formula & symmetry & case & experimental value & method & remark & result \\
\hline
Al$_{6}$Ru$_{2}$Nb & Fmmm & - & - & mBEEF & - & net spin moment 0.22 μB/atom \\
Zn$_{6}$HgSe$_{7}$ & R3m & - & - & optB88-vdW & - & computed bandgap energy 0.22 eV \\
AlIn$_{3}$N$_{3}$As & P3m1 & in the unit cell of In$_{3}$AlN$_{3}$P & - & MS2 & - & density of states within about 0.2 eV of the Fermi energy 0.132 states/eV per atom \\
zircon-type VGdO$_{4}$ & - & +1.5% [110] uniaxial strain & unstrained VGdO4 (I41/amd): volume 13.63 Å³/atom (diffraction) & DFT-PBEsol & - & volume per atom 13.6 Å³/atom \\
Te$_{2}$Se & R3m & (0001) biaxial strain, ε$_{∥}$ = +2.4%, ε$_{⊥}$ = 0 & - & HSE06+D3 & - & computed smallest direct gap 1.065 eV \\
spinel Sc$_{2}$MgS$_{4}$ & - & +3% [001] uniaxial strain & unstrained Sc2MgS4 (Fd-3m): band gap 3.0 eV (powder, 300 K, optical) & PBE0 & - & computed bandgap energy 3.29 eV \\
B20 CrSi & - & - & formation enthalpy -15 kcal/mol (298 K) & MS2 & doubtful: it includes the strain energy of another functional's geometry & ΔE$_{f}$ -0.06 eV atom⁻¹ \\
gaspéite (NiCO$_{3}$) & - & -1% [1$\bar{1}$00] uniaxial strain & - & MACE-MPA-0 (machine-learned potential) & not the ground state & strain energy 0.611 meV per atom; σ$_{uniaxial}$ (tensile > 0) -2.134 GPa \\